DFT results

Q: What does r²SCAN give for interstitial O in Ti5AlSb3 (space group Pnma)?
A: The binding energy of a single interstitial O atom is 3.47 eV, the relaxation volume of one O interstitial is 8.7 Å³ and the net cell magnetic moment change ΔM for one added O atom is 0.00 μB.

Task: estimate the a learned potential, on slabs that it relaxed and DFT didn't result for PdCoN (space group P4/mmm) (face: (0 0 1)).
Answer: Wulff-averaged surface energy from slabs optimized by a machine learning interatomic potential without DFT relaxation 1.64 J/m², area fraction of the dominant facet family in the Wulff shape (MLIP-relaxed slabs, no DFT relaxation) 40 %, flatness of the Wulff construction from slabs optimized with a machine-learned interatomic potential and not with DFT 1, equilibrium morphology elongation (slabs optimised with an ML potential, not with DFT) 1.24, Wulff shape sphericity (MLIP-relaxed slabs, no DFT relaxation) 0.92 and proportion of the equilibrium habit covered by {001} faces, based on MLP-relaxed slabs without DFT re-relaxation 13 %

Task: estimate the r²SCAN result for Ba8Sc3HfTa4O24 (space group Pm-3m).
Answer: shear modulus 101 GPa and modulus of elasticity in tension 253 GPa

Q: What does r²SCAN give for PtSrO3 (space group Pnma)?
A: The computed band gap is 0.69 eV.

Q: What does DD-r²SCANH with spin-orbit coupling give for WInBiBaO6 (space group P21/m)?
A: The computed band gap is 2.78 eV.

Task: estimate the HSE result for Nd2La6O10NF (space group P2/m) (remark: 4f levels left out).
Answer: computed band gap 3.44 eV

Q: What does r²SCAN give for the PdRhP(102) surface (space group Pnma)?
A: The surface energy σ is 1.57 J/m².

Q: What does r²SCAN give for Co6TiGe6 (space group P6/mmm) (remark: the magnetic order is undecided)?
A: The magnetic moment per atom is 0.07 μB per atom.

Task: estimate the r²SCAN result for the Ga4As2O9(221) surface (space group Cccm).
Answer: surface energy σ 0.90 J/m²

Task: estimate the r²SCAN result for the InAu3AgPd5(40-3) surface (space group C2/m).
Answer: work function 4.99 eV

Task: estimate the r²SCAN result for La2WN3 (space group Immm).
Answer: magnetic moment per atom 0.00 μB per atom

Q: What does PBE0 give for Ca15EuO32 (space group I4/mmm) (remark: the magnetic order is undecided)?
A: The largest site-resolved magnetic moment is 6.79 μB and the volume magnetization μ0M is 0.14 T.

Task: estimate the the study of a defect (r²SCAN+rVV10, against HSE06's band edges) result for chlorine at an interstitial site in AlBO3 (space group C2/c).
Answer: ΔEf of the defect at midgap under optimal growth conditions for its formation 10.04 eV and formation energy of interstitial Cl at mid-gap, referenced to elemental Cl 8.84 eV

Q: What does r²SCANh give for Ca2Sn2OsO4(SO4)5 (space group P1)?
A: The computed direct gap Eg^dir is 2.57 eV, the computed energy gap including spin-orbit interaction is 1.95 eV, the D_calc is 3.40 g/cm³ and the E_compound − E_competing phases is 54 meV atom⁻¹.

Task: estimate the r²SCAN+rVV10, against HSE06's band edges result for hydrogen at an interstitial site in ordered InSb0.75As0.25 (space group P-43m).
Answer: H⁺ interstitial formation energy at the valence band edge 1.29 eV

Q: What does HSE give for Ag3AsO4 (space group I-42m)?
A: The computed direct gap Eg^dir is 1.66 eV and the computed energy gap including spin-orbit interaction is 1.25 eV.
Measurements on Ag3AsO4 (P-43n) find an optical gap of 1.55 eV (from a Tauc plot for direct transitions, at an unstated temperature, by diffuse reflectance, on a powder) and a band gap of 1.55 eV (powder, diffuse reflectance).

Q: What does HSE give for AlMg2CuTe4 (space group I-42m)?
A: The computed direct gap Eg^dir is 2.54 eV and the computed energy gap including spin-orbit interaction is 2.32 eV.

Q: What does r²SCAN+rVV10 give for K5(CN2)2(NH2) (space group Pccn)?
A: The magnetic moment per atom is 0.00 μB per atom.

Q: What does r²SCAN give for AuBaAs (space group P63/mmc)?
A: The magnetic moment per atom is 0.00 μB per atom.

Q: What does HSE give for Sr2SF2 (space group P-3m1)?
A: The computed band gap is 4.66 eV.

Task: estimate the r²SCANh result for Ca7CuZn8O16 (space group P21).
Answer: computed band gap 2.75 eV

Task: estimate the r²SCAN result for BeZn2S3 (space group Cmc21).
Answer: ΔEf -1.02 eV atom⁻¹

Q: What does HSE give for Ho2Si2O7 (space group P21/c) (remark: 4f levels left out)?
A: The computed direct gap Eg^dir is 6.90 eV and the computed energy gap including spin-orbit interaction is 6.86 eV.

Q: What does r²SCAN+rVV10 give for P15S2 (space group P1)?
A: The computed band gap is 0.38 eV.

Task: estimate the r²SCAN result for Mg2Zr3Zn2 (space group I4/mmm).
Answer: atomic volume 19.9 Å³ per atom

Q: What does HSE give for Ti2YO5F (space group Pnma)?
A: The computed band gap is 4.68 eV.

Q: What does r²SCAN give for the Ga2NiLa(100) surface (space group Cmcm) (no spin)?
A: The work function is 3.55 eV.

Q: What does the study of adsorption in HSE06 (starting from r²SCAN's structures) give for the ordered Mg0.75Zn0.25O(110) surface (space group Pm-3m) (remark: at this coverage)?
A: The hydrogen adsorption energy calculated with the HSE06 hybrid functional is 0.93 eV.

Task: estimate the r²SCAN result for YRh3O6 (space group C2/m).
Answer: shear modulus 70 GPa and modulus of elasticity in tension 182 GPa

Q: What does r²SCAN+rVV10 give for the PdCs8I6(114) surface (space group P4/mmm)?
A: The surface energy σ is 0.20 J/m².

Q: What does r²SCAN give for NbSnO3F (space group Pna21)?
A: The D_calc is 5.37 g/cm³, the E_compound − E_competing phases is 8 meV atom⁻¹ and the cohesive energy (E_coh) is 5.69 eV atom⁻¹.

Task: estimate the r²SCAN+rVV10 result for HoErTaB6 (space group P6mm) (remark: 4f moments left out).
Answer: magnetic moment per atom 0.00 μB per atom